Simulation summary

[GGA-PBEsol] CuPt-ordered GaP0.5As0.5: GH = 48.10 GPa, VRH Young's modulus = 119.4 GPa, elastic constant C11 = 149.4 GPa, elastic constant C12 = 45.15 GPa, elastic constant C13 = 36.02 GPa
[r²SCAN] Ag2AuSn (Fm-3m), on the lattice of Ag2NiSn: density of states within about 0.2 eV of the Fermi energy = 0.235 states/eV per atom, ⟨vF⟩ = 12.49 10⁵ m/s
[LDA] Ti2LaKO6 (P4/mmm, #123): CBM effective mass = 0.58 mₑ
[PBE0] cubic disilver oxide (Pn-3m, #224): computed band gap = 1.98 eV; vs expt.: band gap 1.2 eV
[GGA-PBEsol] fluorite-type Sn2Pt (Fm-3m, #225): elastic constant C44 = 23.62 GPa, ν_VRH = 0.384, speed of sound (longitudinal, polycrystalline) = 3.662 km/s, polycrystalline shear wave velocity = 1.588 km/s, elastic Debye temperature θD = 189.5 K
[PBE+U] Eu4GeSiS8 (Pmc21): magnetization M = 2.00 Bohr magnetons per atom
[HSE] GaCr3O (Pm-3m, #221), at the lattice parameters of Cr3GaN: maximum local spin moment = 0.398 Bohr magnetons
[SevenNet-l3i5 (machine-learned potential)] ordered PdGe0.5Si0.5 (Pmn21, #31): mean atomic volume = 15.9 Å³/atom
[r²SCAN] Pb3La (Pm-3m, #221): mean atomic volume = 30.2 Å³/atom; vs expt.: volume 29.52 Å³/atom (diffraction)
[GGA-PBEsol] beta-quartz germanium(IV) oxide (P6222, #180), at 4 GPa: mean atomic volume = 15.7 Å³/atom; vs expt.: GeO2 (P42/mnm) at ambient pressure: volume 9.21 Å³/atom (diffraction)
[optB88-vdW] In2ScYN4 (Pmm2, #25), uniaxial strain ε = +0.8% along [100]: computed direct band gap = 1.159 eV
[PBE0@PBE] SnGeSi6 (Cm), -0.8% biaxial strain in the (010) plane: computed direct band gap = 1.828 eV
[GGA-PBEsol] B7N2P3As2 (Imm2, #44): mean atomic volume = 10.4 Å³/atom
[SevenNet-l3i5+D3(BJ) (machine-learned potential)] PbZrBa2O6 (P4/mmm, #123): GH = 76.28 GPa, VRH Young's modulus = 191.8 GPa, ν_VRH = 0.257, speed of sound (longitudinal, polycrystalline) = 5.731 km/s, polycrystalline shear wave velocity = 3.275 km/s, elastic Debye temperature θD = 433.4 K
[rev-vdW-DF2] PtTe2 (P-3m1): K0 = 61 GPa
[LDA] CoB (cobalt monoboride) (Cmcm, #63), uniaxial strain ε = +2.4% along [100]: mean atomic volume = 7.5 Å³/atom; vs expt.: unstrained CoB (Pnma): volume 7.86 Å³/atom (diffraction)
[MS2] epsilon-Ag3Sn (Pmmn), +1.5% biaxial strain in the (001) plane: density of states within about 0.2 eV of the Fermi energy = 0.268 states/eV per atom
[PET-OMat-S (machine-learned potential)] Cd2ZnTe3 (P3m1), -3.6% biaxial strain in the (0001) plane, other dimensions held: strain energy Es = 25.42 meV atom⁻¹, average in-plane stress (tensile positive) = -3.583 GPa
[GGA-PBE] Al2Ga6NP7 (Pm, #6): CBM effective mass = 0.15 mₑ
[r²SCAN] Al4P3Bi (Amm2, #38): E_form = -0.46 eV/atom
[TPSS] PbVCSn (P3m1, #156), at 12 GPa: density of states within about 0.2 eV of the Fermi energy = 0.707 states/eV per atom
[MACE-MPA-0+D3(BJ) (machine-learned potential)] BiLiO2 (P4mm, #99), (100)-plane biaxial strain: +4.5% (remark: doubtful: the cell's symmetry or starting geometry may have kept it from a lower structure): strain energy Es = 1.388 meV atom⁻¹, average in-plane stress (tensile positive) = 0.419 GPa
[GGA-PBE] Ge2BiSb3Te8 (R3m), +1% biaxial strain in the (0001) plane: mean atomic volume = 31.4 Å³/atom
[GGA-PBE] ordered PbS0.5Se0.5 (Pmmn, #59) (remark: doubtful): directionally averaged hole effective mass (harmonic mean) = 0.140 mₑ
[PBE+D3(BJ)] GaB7N6P2 (Cm, #8): average distance from the Ga site to its 3 nearest neighbors = 1.899 angstrom
[GGA-PBEsol] CrWS2Se2 (P3m1, #156), (0001)-plane biaxial strain: -1%: computed band gap = 0.19 eV
[HSE] ordered Ga0.5Al0.5As0.5Sb0.5 (P3m1, #156): computed band gap = 0.83 eV
[GGA-PBE] FeRu (Cmmm, #65), at 8 GPa: lattice parameter a = 2.819 angstrom, length of lattice vector b = 4.318 angstrom, c lattice constant = 4.187 angstrom, density = 10.22 g/cm³, average nearest-neighbor distance ⟨dNN⟩ = 2.524 angstrom, distance from iron to the closest atom in its first coordination shell = 2.524 angstrom
[rev-vdW-DF2] ordered In0.5Ga0.5ClBr (C2/m, #12), (100)-plane biaxial strain: -1%: mean atomic volume = 26.8 Å³/atom
[GGA-PBEsol] Ni5PtFe2 (Pmm2, #25), uniaxial strain ε = +3% along [001]: lattice parameter a = 3.533 angstrom, length of lattice vector b = 3.534 angstrom, c lattice constant = 14.59 angstrom, density = 10.94 g/cm³, average nearest-neighbor distance ⟨dNN⟩ = 2.486 angstrom, distance from nickel to the closest atom in its first coordination shell = 2.476 angstrom
[LDA] SnI4 (stannic iodide) (P-43m, #215) (remark: without LO-TO splitting): highest optical phonon frequency at Γ = 194 cm^-1
[r²SCAN] Fe2Hg2OF6 (Fd-3m, #227): maximum local spin moment = 3.890 Bohr magnetons